Computed values

BEEF-vdW gives Ba3Zn4Ga2 intermetallic (space group C2/m) a density of states within about 0.4 eV of the Fermi energy of 0.898 states/eV per atom. HSE gives the (100) face of iron sulfide Fe3S (space group I-4) (8.9 Å thick film) (remark: doubtful: it includes the strain energy of another functional's geometry) a surface energy per unit area of 0.3 J/m2. HSE gives the (101) face of Sr3Al2O6 (tristrontium aluminate) (space group I4/mmm) (3.7 Å thick film) an EA of 1.8 eV. HSE predicts that the (001) surface of CrAsSe (space group P213) (12.1 Å film) has a maximum spin magnetic moment on a single atom of 3.191 Bohr magnetons. GGA-PBEsol gives a neutral H interstitial defect in RbCuCl3 (rubidium copper trichloride) (space group C2/c) (40-site supercell, all Δμ = 0 relative to the elemental phases) an E_form of -0.4 eV. HSE gives a neutral Zn monovacancy (site 3 of 5) in Ca2Zn7Al intermetallic (space group P-4m2) (30-site supercell, all Δμ = 0 relative to the elemental phases) (remark: doubtful: it includes the strain energy of another functional's geometry) an E_form of 1.2 eV. r²SCAN gives the (100) face of barium gold selenide Ba2AuSe (space group Cmcm) (11.3 Å thick film) a surface energy per unit area of 0.6 J/m2. r²SCAN predicts that a Ni substitutional on Al (site 3 of 4) in CaY3Al8 intermetallic (space group R3m) (substitution level 1/32) has an energy of substitution of 0.1 eV. GGA-PBEsol gives TiTaMnIr intermetallic (space group F-43m) a density of states within about 0.2 eV of the Fermi energy of 1.141 states/eV per atom, a mean Fermi speed of 2.665 10⁵ m/s, a G_VRH of 54.15 GPa, a VRH-averaged elastic modulus E of 151.5 GPa, a single-crystal elastic constant C11 of 284.7 GPa and a single-crystal elastic constant C12 of 231.7 GPa. PBEsol+U gives GeCu2O4 (space group C2/c) a maximum spin magnetic moment on a single atom of 0.692 Bohr magnetons. Experimentally, GeCu2O4 (I41/amd) has an ordered moment of 0.89 μB (for Cu, roughly, at 2 K, by neutron diffraction, on a powder). GGA-PBEsol predicts that Ca4MgS5 (space group Immm) has a hole conductivity effective mass (directional harmonic mean) of 0.483 m_0, a G_VRH of 42.33 GPa, a VRH-averaged elastic modulus E of 104.0 GPa, a Hill-averaged Poisson ratio of 0.229, a longitudinal sound speed in the polycrystalline material of 6.713 km s⁻¹ and a polycrystalline transverse sound velocity of 3.980 km s⁻¹. HSE gives Zr3Pd4SbPAs2 (space group Fmm2) a calculated density of 7.418 g cm⁻³, a mean nearest-neighbour (NN) spacing of 2.592 Å, an a-axis length of 8.578 Å, a b of 8.808 Å, a unit-cell parameter c of 11.88 Å and an average distance between Sb and its 4 nearest neighbours of 2.698 Å.